Calculations on Ag2ReMoO6 (space group R-3) with PBEsol+U yield a near-Fermi-level density of states (DOS, window half-width ≈ 0.2 eV) of 0.285 states/eV per atom.
Calculations on a sheet of MoS2 with PBE0@PBE yield a calculated bandgap of 3.0 eV.
With TPSS, we obtain for RhCo (space group R-3m) (+2% uniaxial strain along [1-100]) a calculated bandgap of 0.0 eV.
With PBE, we obtain for NaLiI6O16 (space group P-4) (-1.6% biaxial strain in the (100) plane) (remark: doubtful: the cells may differ in a second way, such as a distortion that only some of them made, so their differences needn't come from the stated change) a mean atomic volume of 16 Å³ per atom.
With PET-MAD-S 1.6 (machine-learned potential), we obtain for RuSi2 (space group Fm-3m) (remark: without LO-TO splitting) a highest optical phonon frequency at Γ of 254 cm^-1.
With HSE06@PBE, we obtain for In2Ga3Al3N8 (space group Pm) (Pm order with 60% unlike pairs) a calculated bandgap of 2.2 eV.
With MACE-MPA-0 (machine-learned potential), we obtain for GaB3As3Sb (space group Pmm2) a compression modulus of 100 GPa.
Calculations on VTaC2 (space group R-3m) (+1% biaxial strain in the (10-10) plane) with PET-OMAD-S (machine-learned potential) yield a strain energy Es of 3.160 meV/atom and an average in-plane stress (tensile positive) of 5.200 GPa.
Calculations on Sr4IBr7 (space group Cm) (on the lattice of Ca4IBr7) with r²SCAN (remark: doubtful) yield a hole effective mass (harmonic mean over directions) of 2.312 m_0.
Calculations on a 2D form of SnS2 (tin disulfide) with PBE+D3 yield an electron affinity (EA) of 5.2 eV.
Calculations on Sc2ZrSiO7 (space group Cm) with SevenNet-l3i5 (machine-learned potential) yield a G_Hill of 36.60 GPa, an aggregate Young's modulus Y (VRH) of 99.23 GPa, a Poisson's ratio (Hill) of 0.356, a longitudinal wave speed cL in a polycrystal of 6.751 km/s, a speed of sound (shear waves, polycrystal) of 3.194 km/s and a θD from the mean sound velocity of 449.2 K.
With PBEsol, we obtain for RuNiAl4 (space group R-3m) a mean atomic volume of 16 Å³ per atom.
With optB88-vdW, we obtain for Li3Ti8O16 (space group P-4m2) (+3% uniaxial strain along [001]) a near-Fermi-level density of states (DOS, window half-width ≈ 0.4 eV) of 0.291 states/eV per atom.
With PBEsol, we obtain for Zr4VC5 (space group R-3m) (-1.5% biaxial strain in the (0001) plane) a mean atomic volume of 12 Å³ per atom.
With PBEsol, we obtain for ScInAlN3 (space group Imm2) (+2.4% uniaxial strain along [001], other dimensions held) a mean nearest-neighbor separation of 2.140 Å, a min. Sc–1NN distance of 2.155 Å and a longest Sc–X distance (X = first-shell neighbor) of 2.335 Å.
With LDA, we obtain for TaNbC2 (space group R-3m) (remark: doubtful: it includes the strain energy of another functional's geometry) an energy relative to the P-3m1 phase of -2.47 meV/atom.
Calculations on a sheet of PdPtSe2S2 (+0.75% uniaxial strain along a shortest lattice vector) with HSE06@PBE yield an ionization potential of 6.0 eV.
With LDA, we obtain for a 2D form of NiFePBr a lowest zone-center optical phonon frequency (negative if imaginary) of 88.13 cm^-1.
Calculations on anatase titanium dioxide (space group I41/amd) (+1.2% biaxial strain in the (001) plane) with PET-OMAD-S (machine-learned potential) yield a mean atomic volume of 11 Å³ per atom. Measurements on unstrained TiO2 (I41/amd) find a volume of 11.35 Å³/atom (298 K, diffraction).
With LDA, we obtain for wurtzite CdS (space group P63mc) (+4.5% shear strain between [11-20] and [0001]) an average electron effective mass of 0.11 m_0. Experiment gives unstrained CdS (wurtzite, P63mc) an electron mass of 0.21 m_e (300 K).
Calculations on NbRuN2 (space group P-6) (at 4.5 GPa) with PBEsol yield a lattice constant a of 5.089 Å, a c-axis length of 5.686 Å, a density ρ of 8.673 g/cm³, a mean nearest-neighbor separation of 2.005 Å, a min. Nb–1NN distance of 2.119 Å and a longest Nb–X distance (X = first-shell neighbor) of 2.144 Å.
Calculations on 3R-indium monoselenide (at 3 GPa) with PET-OMAD-S+D3(BJ) (machine-learned potential) yield a lowest zone-center optical phonon frequency (negative if imaginary) of 39.36 cm^-1.
With PBEsol, we obtain for Sr2NbZrO6 (space group I4/m) a near-Fermi-level density of states (DOS, window half-width ≈ 0.2 eV) of 0.230 states/eV per atom.
Calculations on L10 NiFe (+1.6% uniaxial strain along [001]) with SevenNet-0 (machine-learned potential) (remark: without LO-TO splitting) yield a highest optical phonon frequency at Γ of 281 cm^-1.